Q: What does HSE06 give for BaSrAl4S4Se4 (space group C222)?
A: The theoretical band gap is 4.41 eV.

Task: estimate the WC result for VAgGa2 (space group P4/mmm).
Answer: theoretical band gap 0.00 eV

Q: What does rVV10 give for LaSc2Br3At6 (space group Cm)?
A: The theoretical band gap is 0.83 eV.

Q: What does r²SCAN0 give for gamma′-gallium monoselenide (at 1 GPa)?
A: The theoretical band gap is 2.55 eV.
Experimentally, GaSe (phase not stated) at ambient pressure has a band gap of 2.13 eV (0 K).

Task: estimate the HISS result for YNiRh (space group P-6m2) (on the lattice of YNiCu).
Answer: theoretical band gap 0.00 eV

Task: estimate the PBE0 result for beta-gallium sesquioxide.
Answer: theoretical band gap 4.81 eV
Experiment gives Ga2O3 (C2/m) a band gap of 4.8 eV.

Task: estimate the HSE06+D3(BJ) result for Bi4S4I3Cl (space group Cm) (on the lattice of Bi4Se4I3Cl).
Answer: theoretical band gap 2.14 eV

Task: estimate the HSE06 result for ScInSe2O6F2 (space group Pm).
Answer: theoretical band gap 5.19 eV

Q: What does LDA give for ordered MgTe0.5Se0.5 (space group P-4m2)?
A: The theoretical band gap is 1.90 eV.

Task: estimate the r²SCANh result for Pb3O4 (trilead tetraoxide) (space group Pbam) (+4.5% uniaxial strain along [010], other dimensions held).
Answer: theoretical band gap 1.87 eV
Experiment gives unstrained Pb3O4 (red lead, P42/mbc) a band gap of 2.14 eV.

Q: What does HSE06 give for orthorhombic tridymite (silicon(IV) oxide) (space group C222_1) (at 4.5 GPa)?
A: The theoretical band gap is 7.77 eV.
As measured, SiO2 (amorphous, fused silica) at ambient pressure has a band gap of 8.9 eV.

Q: What does HISS+SOC give for Ca4BiS2I (space group I4/mmm)?
A: The theoretical band gap is 1.53 eV.

Q: What does r²SCAN+SOC give for LuAgSeTe (space group R-3m)?
A: The theoretical band gap is 1.47 eV.

Task: estimate the HSEsol result for RuAl2 (space group Fddd) (-0.5% biaxial strain in the (100) plane).
Answer: theoretical band gap 0.63 eV
Experiment gives unstrained RuAl2 (Fddd) a band gap of 0.3 eV (polycrystal, 95% dense, Arrhenius fit of resistivity above 500 K).

Task: estimate the optB86b-vdW result for Ru (elemental ruthenium) (space group Cmcm).
Answer: theoretical band gap 0.00 eV
In the lab, Ru (P63/mmc) shows a band gap of 0 eV (a metal, no gap).

Task: estimate the HSE06+D3(BJ) result for HfTiSnPtSe8 (space group P2/m).
Answer: theoretical band gap 0.00 eV

Task: estimate the HSE06+D3(BJ) result for Te2As2S (space group R-3m) (at 4 GPa).
Answer: theoretical band gap 0.66 eV

Q: What does HSE06 give for Mo5Pt (space group Cmmm)?
A: The theoretical band gap is 0.00 eV.

Task: estimate the DD-RSH-CAM result for SrIn2O4 (space group Fd-3m).
Answer: theoretical band gap 4.66 eV
In experiments on SrIn2O4 (Pnma), the optical gap is 3.8 eV (from a Tauc plot, at an unstated temperature, by diffuse reflectance, on a powder).

Task: estimate the HISS+SOC result for MgGeP2 (space group I-42d) (+1% biaxial strain in the (100) plane).
Answer: theoretical band gap 2.42 eV
As measured, unstrained MgGeP2 (sphalerite, F-43m) has a band gap of 2.0 eV.

Task: estimate the HSE06 result for TiIrP (space group F-43m).
Answer: theoretical band gap 1.88 eV

Q: What does PBEsol+DMFT give for Ti3W3Al2C4 (space group P-3m1)?
A: The theoretical band gap is 0.00 eV.

Q: What does HSE06 give for Zr6HfAl (space group P-6m2) (on the lattice of Ti6HfAl)?
A: The theoretical band gap is 0.00 eV.

Task: estimate the r²SCAN0 result for GaAl2N3 (space group P6_3mc).
Answer: theoretical band gap 5.80 eV
When GaAl2N3 (alloy, P63mc) is measured, the band gap is 4.87 eV (film, optical transmittance and reflectance).